DFT results

When NbP2 (C2/m) is calculated with r²SCAN, the formation energy per atom is -0.77 eV/atom. We ran r²SCAN on Cd₄Ta₂O₉ (P3̄c1, no. 165) and found that its formation energy per atom is -2.09 eV/atom. When alpha-lead monoxide (P4/nmm, no. 129) is calculated with HSE06+D3, the formation energy per atom is -1.05 eV/atom. Experiment gives it a formation enthalpy of -1.136 eV/atom (litharge, tetragonal, B10 type, 298 K). We ran r2SCAN+U on FeAsO₄ (ferric arsenate) (P3₁21, no. 152) and found that its formation energy per atom is -1.52 eV/atom. Measurements on FeAsO4 (P21/c) find a formation enthalpy of -899 kJ/mol (298.15 K, calorimetry). When Th₂N₂Te (I4/mmm, no. 139) is calculated with HSE, the formation energy per atom is -1.98 eV/atom. When MgMn₆Ge₆ (Cmmm, no. 65) is calculated with r²SCAN, the formation energy per atom is -0.13 eV/atom. When Ti₁₀Hg₂PbB₁₆ (P3m1, no. 156) is calculated with GGA-PBEsol, the formation energy per atom is -0.93 eV/atom. When Be₂PCl (I4̄2d, no. 122) is calculated with r²SCAN, the formation energy per atom is -0.67 eV/atom. When LiCa₅V₃O₉ (C2/m, no. 12) is calculated with HSE, the formation energy per atom is -2.73 eV/atom. We ran r²SCAN on In₃₁MoO₃₂ (P4mm, no. 99) and found that its formation energy per atom is -1.52 eV/atom. When CsIr₈Zn₂Al₄As₂ (P4/mmm, no. 123) is calculated with r²SCAN, the formation energy per atom is -0.63 eV/atom. We ran r2SCAN+rVV10 on NaBi₁₅O₈F₃₂ (P1, no. 1) and found that its formation energy per atom is -2.35 eV/atom. When Hg₈AlSi₂AsTe₁₆ (P4̄, no. 81) is calculated with r2SCAN+rVV10, the formation energy per atom is -0.14 eV/atom. When Si₅S₂ (P4̄m2, no. 115) is calculated with r2SCAN+D4, the formation energy per atom is -0.17 eV/atom. We ran r2SCAN+rVV10 on KCaSb (F4̄3m, no. 216) and found that its formation energy per atom is -0.83 eV/atom. When BiAsO4 (P21/c) is calculated with GGA-PBEsol, the formation energy per atom is -1.37 eV/atom. Experimentally, BiAsO4 (phase not stated) has a formation enthalpy of -795.21 kJ/mol (298.15 K). We ran r2SCAN+rVV10 on CdZn₁₄Al (P6̄m2, no. 187) and found that its formation energy per atom is 0.04 eV/atom. We ran r2SCAN+rVV10 on Na₂LiBiO₄ (P2/c, no. 13) and found that its formation energy per atom is -1.62 eV/atom. When CuTaO₃ (C2/m, no. 12) is calculated with r²SCAN, the formation energy per atom is -2.28 eV/atom. When KHC₂O (P1, no. 1) is calculated with r2SCAN+rVV10, the formation energy per atom is -0.84 eV/atom. When Cu₃FeS₄ (I4̄2m, no. 121) is calculated with r²SCAN, the formation energy per atom is -0.41 eV/atom. When GaSiS₃ (P1, no. 1) is calculated with r2SCANh, the formation energy per atom is -0.70 eV/atom. We ran r²SCAN on NaLi₅Cu₃Sn₃ (P3m1, no. 156) and found that its formation energy per atom is -0.28 eV/atom. When MgRhCuCdSb₂ (Cc, no. 9) is calculated with r2SCAN+rVV10, the formation energy per atom is -0.31 eV/atom.